First-principles data

r2SCAN+rVV10 predicts that ordered Hg0.25Cd0.75Se (Pmn2_1, No. 31) (temperature: 300) has a phonon thermal conductivity along the c axis at 300 K from r2SCAN Boltzmann transport calculations of 1.23 W m⁻¹ K⁻¹.

r2SCAN+rVV10 predicts that Tl2Sn2TeS4 (C2/c) (temperature: 300) has a phonon thermal conductivity along the c axis at 300 K from r2SCAN Boltzmann transport calculations of 0.62 W m⁻¹ K⁻¹.

In experiments on GeO2 (P42/mnm), the thermal conductivity is 52.9 W/(m K) (film, 1100 nm, along c, 300 K, time-domain thermoreflectance). r2SCAN meta-GGA predicts that beta-cristobalite-type GeO2 (I-42d, No. 122) (temperature: 300) has a phonon thermal conductivity along the c axis at 300 K from r2SCAN Boltzmann transport calculations of 7.99 W m⁻¹ K⁻¹.

r2SCAN+rVV10 predicts that Rb2BaGeTe4 (P2_12_12_1, No. 19) (temperature: 300) has a phonon thermal conductivity along the c axis at 300 K from r2SCAN Boltzmann transport calculations of 0.26 W m⁻¹ K⁻¹.

r2SCAN+rVV10 predicts that Te5S (C2, No. 5) (temperature: 300) has a phonon thermal conductivity along the c axis at 300 K from r2SCAN Boltzmann transport calculations of 1.81 W m⁻¹ K⁻¹.

r2SCAN+rVV10 gives Pd3As2Se4 (C2/c, No. 15) (temperature: 300) a phonon thermal conductivity along the c axis at 300 K from r2SCAN Boltzmann transport calculations of 13.86 W m⁻¹ K⁻¹.

r2SCAN meta-GGA predicts that MgAlRhO4 (Imma) (temperature: 300, grain: 20) has a phonon thermal conductivity along the c axis at 300 K from r2SCAN Boltzmann transport calculations of 44.07 W m⁻¹ K⁻¹.

r2SCAN meta-GGA predicts that Hf2(BO4)(PO4) (I-4m2, No. 119) (temperature: 300) has a phonon thermal conductivity along the c axis at 300 K from r2SCAN Boltzmann transport calculations of 20.79 W m⁻¹ K⁻¹.

r2SCAN meta-GGA predicts that Be2B2O5 (Pna2_1, No. 33) (temperature: 300) has a phonon thermal conductivity along the c axis at 300 K from r2SCAN Boltzmann transport calculations of 99.33 W m⁻¹ K⁻¹.

r2SCAN+rVV10 predicts that SrPb4Se5 (I4/m, No. 87) (temperature: 300) has a phonon thermal conductivity along the c axis at 300 K from r2SCAN Boltzmann transport calculations of 1.44 W m⁻¹ K⁻¹.

r2SCAN+rVV10 predicts that Ta2Co2InSb (P-4m2) (temperature: 300) has a phonon thermal conductivity along the c axis at 300 K from r2SCAN Boltzmann transport calculations of 18.94 W m⁻¹ K⁻¹.

r2SCAN+rVV10 predicts that Be5PoTe4 (R3m, No. 160) (temperature: 300) has a phonon thermal conductivity along the c axis at 300 K from r2SCAN Boltzmann transport calculations of 22.29 W m⁻¹ K⁻¹.